HSE06 run on AgSbS2 [#62] finished: a = 6.292 Å, unit-cell parameter b = 3.882 Å, lattice constant c = 15.68 Å, density = 5.096 g/cm^3, mean distance to the closest neighbouring atom = 2.488 Å, min. Ag–1NN distance = 2.553 Å; vs measured: AgSbS2 (miargyrite, C2/c): density 5.29 g/cm³ (calculated from X-ray cell)
r2SCAN run on calcium molybdenum oxide (CaMoO4) [#125] (remark: doubtful: two programs disagree under PBEsol) finished: optical extinction coefficient at a wavelength of 193 nm = 0.663
r2SCAN run on cesium sodium rhodium fluoride (Cs2NaRhF6) [#225] finished: E_form = -2.7 eV per atom
PBEsol run on barium tantalum sulfide (BaTa2S6) [#12], +2% (100) biaxial strain finished: directionally averaged hole effective mass (harmonic mean) = 0.490 m0, strain-induced change in total energy = 4.094 meV atom⁻¹, average in-plane stress (tensile positive) = 1.354 GPa
rev-vdW-DF2 run on CClN [#59] finished: electron band mass = 0.94 m0
r²SCANh run on AuAsO4 [C2/c] finished: calculated band gap = 3.3 eV
SevenNet-0 (machine-learned potential) run on LaCoZn intermetallic [#189] finished: elastic constant C44 = 19.47 GPa, Poisson's ratio (Hill) = 0.411, longitudinal acoustic velocity (polycrystalline average) = 3.494 km/s, isotropic aggregate VS = 1.356 km/s, ΘD (elastic) = 170.0 K
r2SCAN run on Ba6Zn2HgIn3 intermetallic [#71] (remark: doubtful: the k-mesh, or the interpolation on it, may be too coarse) finished: a = 5.932 Å, unit-cell parameter b = 8.413 Å, lattice constant c = 17.80 Å
HSE06 run on La4Ti3O12 [R-3], -0.8% biaxial strain in the (0001) plane finished: calculated Eg (direct) = 4.609 eV; vs measured: unstrained La4Ti3O12 (R-3): band gap 3.9 eV (powder, diffuse reflectance)
PBEsol run on Co5In2Ni intermetallic [#160], -2% (10-10) biaxial strain finished: atomic volume = 13 Å³ per atom
HSE06 run on Hf4InAl [Cmmm], on the lattice of Hf4InSn finished: calculated band gap = 0.0 eV
PBEsol run on ZrFe2Sn [Fm-3m] finished: E_form = -0.3 eV per atom
PBEsol run on AuCu2InSn4 intermetallic [#164] finished: bulk modulus = 75 GPa
r2SCAN run on Zr5Ni4Al intermetallic [#83], +1.6% strain along [110], no Poisson relaxation finished: mean distance to the closest neighbouring atom = 2.667 Å, min. Ni–1NN distance = 2.580 Å, distance from nickel to the furthest atom in its first coordination sphere = 2.907 Å
PBEsol run on Hf4GaGeSi2 [#187] finished: density of electronic states g(E) within roughly 0.2 eV on either side of the Fermi level = 0.395 states/eV per atom, GH = 47.48 GPa, polycrystalline Young's modulus (Hill) = 125.5 GPa, elastic constant C11 = 141.3 GPa, elastic constant C12 = 92.77 GPa, elastic constant C13 = 103.3 GPa
r2SCAN run on Ti6RhCu intermetallic [#65] finished: density of electronic states g(E) within roughly 0.4 eV on either side of the Fermi level = 1.052 states/eV per atom, configurational energy (I4/mmm ordering taken as zero) = 8.607 meV atom⁻¹
HSE06 run on MnCoCu2Te4 [P-42m] finished: total magnetic moment per atom = 0.0 μB/atom
HSE06 run on K3Ag3SbAs [#160], at p = 4.5 GPa finished: calculated Eg (direct) = 1.550 eV, optical transition energy (median) = 3.670 eV
PBEsol+SOC run on Co2AgNi intermetallic [#123] finished: density of electronic states g(E) within roughly 0.2 eV on either side of the Fermi level = 1.412 states/eV per atom, largest single-site spin moment (m_max) = 1.722 μB, max. abs. orbital moment on a single atom = 0.103 μB
SOGGA run on nickel silicide (NiSi) [#14] finished: atomic volume = 11 Å³ per atom; vs measured: NiSi (Pnma): volume 12.10 Å³/atom (diffraction)
SevenNet-l3i5 (machine-learned potential) run on CaBAsO5 [P3121] finished: atomic volume = 12 Å³ per atom
PET-OMat-S (machine-learned potential) run on Al8N2P4SbAs [#42] finished: atomic volume = 19 Å³ per atom
HSE06 run on tetragonal W5Si3, +1.6% equibiaxial strain in (110), other strain components zero finished: calculated band gap = 0.0 eV; vs measured: unstrained W5Si3 (I4/mcm): band gap 0 eV (a metal, no gap)
PBEsol run on cesium copper phosphide (CsCu2P) [#141], at p = 1 GPa (remark: doubtful) finished: directionally averaged hole effective mass (harmonic mean) = 0.754 m0